DFT results

Formula & Symmetry & Case & Method & Remark & Result & experimental value \\
\hline
Ba2SrNBi & P4/mmm, #123 & - & HSE06 & - & calculated smallest direct gap 0.279 eV & - \\
La2SSe2 & Immm, #71 & - & PET-OMAD-S (machine-learned potential) & - & volume 33 Å³ per atom & - \\
CdSiS3 & R-3 & - & r2SCAN & - & density 4.130 g/cm³; mean distance to the nearest neighbour 2.357 Å; lattice constant a 6.117 Å; lattice constant c 17.62 Å; mean distance from Cd to its 6 nearest neighbours 2.741 Å & - \\
Cs2KRuH6 & Fm-3m, #225 & - & MACE-MPA-0 (machine-learned potential) & - & lowest optical phonon at the zone centre (negative if imaginary) 49.44 cm⁻¹ & - \\
Mg2Zn2SeTe3 & P-4m2, #115 & - & vdW-DF & without LO-TO splitting & highest zone-center phonon 294 cm⁻¹ & - \\
Ca6ZrO8 & Fm-3m, #225 & - & WC & - & calculated smallest direct gap 4.006 eV & - \\
CsPH2 & Imm2, #44 & - & GW (G₀W₀@r2SCAN) & - & calculated smallest direct gap 4.135 eV & - \\
Rh4Bi4Se3S & R3, #146 & - & r2SCAN & - & lattice constant a 8.890 Å; lattice constant c 10.97 Å; density 10.06 g/cm³; mean distance to the nearest neighbour 2.577 Å; shortest distance from Se to its first shell of neighbours 2.545 Å; longest distance from Se to its first shell of neighbours 2.742 Å & - \\
PdTe5 & P2/m, #10 & strained +5.4% in shear between [100] and [010] & PBEsol & - & lowest optical phonon at the zone centre (negative if imaginary) 58.92 cm⁻¹ & - \\
TaPd & P4/nmm & - & EAM (force field) & doubtful: it relaxed to a cell whose proportions differ from the given one's by over 8%; without LO-TO splitting & highest zone-center phonon 163 cm⁻¹ & - \\
Cu2Al3 & P-3m1 & +1% uniaxial strain along [11-20] & r2SCAN & without LO-TO splitting & highest zone-center phonon 360 cm⁻¹ & - \\
NiAlSb & F-43m, #216 & - & r2SCAN & - & formation energy -0.4 eV per atom & - \\
NbRuAl & P-6m2, #187 & - & PET-OMAD-S (machine-learned potential) & - & lowest optical phonon at the zone centre (negative if imaginary) -143.5 cm⁻¹ & - \\
Rb2ZrBr6 & Fm-3m, #225 & - & PET-OMat-S (machine-learned potential) & - & volume 37 Å³ per atom & - \\
CsMg4P3 & P4/mmm & - & LDA & - & hole mass (harmonic mean over directions) 0.650 m_e & - \\
ZrRhNiCu & Pmmm & - & r2SCAN & without LO-TO splitting & highest zone-center phonon 239 cm⁻¹ & - \\
CaZnW2O8 & I-4, #82 & - & vdW-DF-cx & - & calculated band gap 2.7 eV & - \\
Cd2TiO4 & C2/m & - & r2SCAN & - & electron effective mass 0.40 electron masses & - \\
NaLiH6PtO6 & P3, #143 & - & PBEsol & doubtful & hole mass (harmonic mean over directions) 2.949 m_e & - \\
WMo2Mn & Imm2, #44 & - & HSE06 & - & volume 14 Å³ per atom & - \\
B1 BeO & - & - & r2SCAN & - & volume 6 Å³ per atom & BeO (P63mc): volume 6.90 Å³/atom (diffraction) \\
NiAg7 & Fm-3m, #225 & - & r2SCAN & - & density of states within about 0.2 eV of the Fermi level 0.279 states/eV per atom & - \\
TiTa2Nb3 & P4/mmm & -3% uniaxial strain along [110] & HSE06 & - & density of states within about 0.2 eV of the Fermi level 1.364 states/eV per atom; energy relative to the unstrained cell 5.086 meV/atom; uniaxial stress, positive in tension -2.843 GPa & - \\
BaRaTe6 & P-4, #81 & - & r2SCAN & doubtful & static dielectric constant 19 & - \\
CaGa3 & Pm-3m, #221 & - & PBEsol & - & bulk modulus 51 GPa & - \\
Rb2CdThSe4 & P2/m, #10 & - & r2SCAN & - & calculated smallest direct gap 2.234 eV & - \\
CaCl2 & R-3m, #166 & - & HSE06+D3(BJ) & - & calculated band gap 6.7 eV & CaCl2 (Pnnm): band gap 10.5 eV (single crystal, XPS and quantum yield) \\
MgYPdCu & F-43m, #216 & - & r2SCAN & - & bulk modulus 84 GPa & - \\
RbNa2TaSe4 & I-42m, #121 & - & r2SCAN & - & lattice constant a 7.555 Å; lattice constant c 8.938 Å; density 4.090 g/cm³; mean distance to the nearest neighbour 2.678 Å; shortest distance from Na to its first shell of neighbours 2.894 Å; longest distance from Na to its first shell of neighbours 2.894 Å & - \\
AgC2SeSO6F6 & P1, #1 & - & HSE06+D3(BJ) & - & density of states within about 0.4 eV of the Fermi level 0.115 states/eV per atom; energy of mixing from AgC2S2O6F6 and AgC2Se2O6F6 in the P-1 structure -0.200 meV/atom & - \\
Ag2CuAsS4 & I-4, #82 & - & HSE06 & - & calculated smallest direct gap 1.550 eV; hole mass (harmonic mean over directions) 0.418 m_e & - \\
Fr2MoCuI6 & Fm-3m, #225 & pressurized to 0.5 GPa & r2SCAN & not the ground state & volume 38 Å³ per atom & - \\